compound & space group & case & method & remark & result & experimental value \\
\hline
MnFeAs & P-62m & -3% biaxial strain in the (10-10) plane & PET-OMat-S (machine-learned potential) & - & volume per atom 12.7 Å3/atom & unstrained MnFeAs (P-62m): volume 13.38 Å³/atom (diffraction) \\
Mg3SSe2 & I-4m2 & - & MACE-MPA-0 (machine-learned potential) & - & volume per atom 25.9 Å3/atom & - \\
B1 lanthanum monoarsenide & - & +4.5% biaxial strain in the (001) plane, other dimensions held & SevenNet-l3i5 (machine-learned potential) & - & E_strained − E_unstrained 54.15 meV per atom; avg. in-plane stress (+ = tension) 5.792 GPa & - \\
lead monoselenide (PbSe) & Cmcm & - & rev-vdW-DF2 & - & average electron effective mass 0.12 mₑ & PbSe (Fm-3m): electron mass 0.3 m_e (density-of-states) \\
MoO2Se & P4/mmm & - & revTPSS & doubtful & density of states within about 0.2 eV of the Fermi energy 0.173 states/eV per atom; mean carrier speed at the Fermi energy 4.798 10⁵ m/s & - \\
ordered ZnS0.5Se0.5 & P3m1 & - & r²SCAN & - & volume per atom 21.0 Å3/atom & - \\
Ti2CN & Cmmm & +1.5% shear strain between [100] and [010] & LAK & - & density of states within about 0.4 eV of the Fermi energy 0.290 states/eV per atom & - \\
ordered Si0.5Ge0.25Sn0.25 & P-4m2 & -0.5% biaxial strain in the (110) plane & GFN1-xTB (tight binding) & - & E_strained − E_unstrained 0.367 meV per atom; avg. in-plane stress (+ = tension) -0.484 GPa & - \\
CuMnSeTe & Cm & - & MACE-MPA-0 (machine-learned potential) & - & Voigt–Reuss–Hill shear modulus 11.55 GPa; modulus of elasticity (Hill average) 32.66 GPa; maximum phonon frequency at Γ (simulation cell) 173.5 cm^-1; ν_VRH 0.413; longitudinal wave velocity of the polycrystalline aggregate 3.438 km/s; vt (polycrystal) 1.321 km/s & - \\
TaNbC2 & P-6 & -2% biaxial strain in the (10-10) plane & PET-OMAD-S (machine-learned potential) & - & volume per atom 11.7 Å3/atom & - \\
beta-brass (CuZn) & Pm-3m & - & r²SCAN & - & volume per atom 12.5 Å3/atom & volume 12.77 Å³/atom (diffraction) \\
corundum-type dititanium trioxide & R-3c & +1% biaxial strain in the (10-10) plane, other dimensions held & MACE-MPA-0 (machine-learned potential) & - & E_strained − E_unstrained 2.816 meV per atom; avg. in-plane stress (+ = tension) 4.166 GPa & - \\
zirconium(IV) silicate (ZrSiO4) & Cmmm & - & WC & without LO-TO splitting & maximum zone-center phonon frequency (no LO-TO splitting) 837 cm^-1 & ZrSiO4 (zircon, tetragonal, I41/amd): highest zone-centre phonon 1008 cm⁻¹ (Raman spectroscopy) \\
CdZn3Se2Te2 & Pm & -1.2% biaxial strain in the (001) plane & GGA-PBEsol & - & E_strained − E_unstrained 2.502 meV per atom; avg. in-plane stress (+ = tension) -1.132 GPa & - \\
silicon(IV) oxide (SiO2) & P6422 & - & r2SCAN+rVV10 & - & average electron effective mass 0.52 mₑ & SiO2 (amorphous): electron mass 0.5 m_e (film, tunnelling effective mass, thermally grown thin oxide, Fowler-Nordheim tunnelling) \\
KAgF2 & P-3m1 & - & LDA & - & volume per atom 15.4 Å3/atom & - \\
ordered PbS0.75Se0.25 & Imma & - & SCAN & doubtful: it includes the strain energy of another functional's geometry & formation energy from the elements -0.57 eV atom⁻¹ & - \\
EuNiSb & Pnma & - & PBE+U & - & formation energy from the elements -0.63 eV atom⁻¹ & - \\
NaYSe2 & R-3m & - & HSE06 & - & calculated smallest direct gap 3.785 eV & - \\
In7As3Sb4 & Cm & - & GGA-PBEsol & - & volume per atom 31.7 Å3/atom & - \\
defect chalcopyrite cadmium selenogallate & - & - & GGA-PBE & - & formation energy from the elements -0.63 eV atom⁻¹ & - \\
Hf2TiSe6 & P-3m1 & - & vdW-DF-cx & - & density of states within about 0.2 eV of the Fermi energy 0.130 states/eV per atom & - \\
glaserite-type K1.5Na0.5CrO4 & - & +3% uniaxial strain along [0001] & r²SCAN & - & E_strained − E_unstrained 2.851 meV per atom; stress along the uniaxial loading direction (positive for tension) 2.022 GPa & - \\
Y3Sc2GaN6 & P3m1 & - & PET-OMat-S (machine-learned potential) & - & lowest q = 0 optical phonon frequency ν_opt (minus sign if imaginary) 55.19 cm^-1 & - \\
NbW3Se8 & Imm2 & at 4 GPa & PBE+D3(BJ) & - & volume per atom 18.9 Å3/atom & - \\
HfZr2TiN4 & Cccm & - & BLYP & - & formation energy from the elements -1.89 eV atom⁻¹ & - \\
MoSeTe & R3m & - & optB88-vdW & - & mh* (harmonic average over directions) 1.160 mₑ & - \\
ordered AlP0.5As0.5 & P-4m2 & - & GGA-PBEsol & - & Voigt–Reuss–Hill shear modulus 42.52 GPa; modulus of elasticity (Hill average) 108.2 GPa; stiffness matrix element C11 144.9 GPa; stiffness matrix element C12 33.52 GPa; stiffness matrix element C13 60.15 GPa & - \\
SrLaInO4 & I4mm & - & GGA-PBE & - & volume per atom 15.9 Å3/atom & - \\
dibismuth tritelluride (Bi2Te3) & R-3m & - & GW (G0W0@PBEsol) & - & calculated smallest direct gap 0.462 eV & smallest direct gap 0.18 eV \\
ordered Ba0.5Sr0.5ZrO3 & P4/mmm & P4/mmm order with 33% unlike pairs & GGA-PBE & doubtful: the cells may differ in a second way, such as a distortion that only some of them made, so their differences needn't come from the stated change & density 5.621 g cm⁻³; average nearest-neighbor distance 2.267 Å & - \\
Ir2PtRuSi4 & Pm & - & GGA-PBEsol & - & density of states within about 0.2 eV of the Fermi energy 0.256 states/eV per atom & - \\